Calculated properties

According to HSE06@PBE, LaLuTa₂O₈ (C2, #5) (+1% biaxial strain in the (001) plane) has a calculated smallest direct gap of 6.033 eV.

Measurements on Mo5B2Si (I4/mcm) at ambient pressure find a volume of 12.46 Å³/atom (diffraction). According to PET-OMat-S (machine-learned potential), Mo₅B₂Si T2 phase (at 20 GPa) has a volume of 12 Å³ per atom.

At the PET-MAD-S 1.6 (machine-learned potential) level, ferroelectric LiNbO₃ (+3% biaxial strain in the (0001) plane, other dimensions held) shows a lowest optical phonon at the zone centre (negative if imaginary) of 139.1 cm⁻¹.

According to PBEsol, RuCo3NiSi10 (Imm2) (+3% biaxial strain in the (001) plane) has a volume of 13 Å³ per atom.

Experimentally, MgTiO3 (R-3) has a band gap of 3.7 eV (298 K). At the B3LYP level, MgTiO₃ (C2/m, #12) shows a calculated smallest direct gap of 5.766 eV.

At the mBJ level, KNaMgF₄ (I4mm, #107) (remark: doubtful) shows a hole mass (harmonic mean over directions) of 7.180 m_e.

At the PBEsol level, a two-dimensional (2D) nanosheet of Sb₂SeTe₂ (-1% uniaxial strain along a shortest lattice vector) (remark: doubtful) shows an ionization potential of 5.4 eV.

At the SCAN level, CoCdSb₂S₂ (Pm, #6) shows a density of states within about 0.2 eV of the Fermi level of 0.177 states/eV per atom.

At the PET-OMAD-S (machine-learned potential) level, TaNbCN (Cm, #8) (at 3 GPa) shows a volume of 11 Å³ per atom.

According to rVV10, BN (P6₃/mmc, #194) (+0.5% biaxial strain in the (0001) plane) (remark: doubtful) has a hole mass (harmonic mean over directions) of 1.185 m_e.

According to PBE, a two-dimensional (2D) nanosheet of Ta₄SeP (remark: doubtful) has a work function of 3.8 eV.

At the PBE0 level, AgCuHgI₄ (P222, #16) (+2.4% biaxial strain in the (100) plane, other dimensions held) shows a calculated band gap of 1.6 eV.

According to PBEsol, Mg2SSe (P-4m2) (-0.8% uniaxial strain along [001]) has a static dielectric constant of 7.

At the GW (G0W0@PBEsol) level, CdZnS₂ (P-4m2, #115) (remark: doubtful: differences from other cells or methods may come from unequal k-meshes, smearings or other settings) shows a calculated band gap of 2.3 eV.

According to PET-OMAD-S (machine-learned potential), Ti3VC2N2 (R-3m) has a bulk modulus of 274 GPa.

At the BLYP level, TiMoSi4 (P2/c) shows a density of states within about 0.4 eV of the Fermi level of 0.416 states/eV per atom.